Calculated properties

corundum-type indium(III) sulfide, (0001) face, t_film = 11.7 Å | LDA | computed E_gap 0.69 eV; vs measured: bulk In2S3 (β, I41/amd): band gap = 2.1 eV (indirect)
2H-SnS2 [P-3m1], sheet, 2 layers | HSE06@PBE | computed E_gap 2.31 eV; vs measured: SnS2 (P-3m1): band gap = 2.27 eV (monolayer)
ordered AlAs₀.₅Sb₀.₅ [R3m, rhombohedral] | PBE0@PBE | computed E_gap 1.75 eV
ordered Cd₀.₂₅Zn₀.₇₅O [P3m1, trigonal] | PBE0+D3(BJ)-ATM | computed E_gap 2.37 eV; vs measured: Cd0.25Zn0.75O (alloy, P63mc): band gap = 2.46 eV (film, near-band-edge luminescence)
silver tantalate [R-3c, rhombohedral] | PBE0@PBE | computed E_gap 4.44 eV
cadmium telluride | HSE06 | computed E_gap 1.38 eV; vs measured: band gap = 1.45 eV (bulk)
GeSb₂STe₃ [R3m, rhombohedral], isolated sheet, 1-layer slab | rev-vdW-DF2 | computed E_gap 0.27 eV
ordered Sn₀.₅Si₀.₅O₂ [Cmmm, orthorhombic], (0 1 0) face, t_film = 12.9 Å | PBE0@PBE | computed E_gap 3.99 eV
ordered Cs₀.₂₅K₀.₅Na₀.₂₅ [P4/mmm, tetragonal] | PBE | computed E_gap 0.00 eV
cesium telluride [Pnma, orthorhombic], (1 1 0) face, t_film = 9.7 Å | PBEsol | computed E_gap 1.64 eV; vs measured: Cs2Te (Pnma): band gap = 3.2 eV (p-type)
Ga₂AlIn₃P₄As₂ [Cm, monoclinic] | PBE | computed E_gap 0.72 eV
yttrium monotelluride [P6₃/mmc, hexagonal] | PBE+D2 | computed E_gap 0.00 eV; vs measured: YTe (Fm-3m): band gap = 0 eV (a metal, no gap)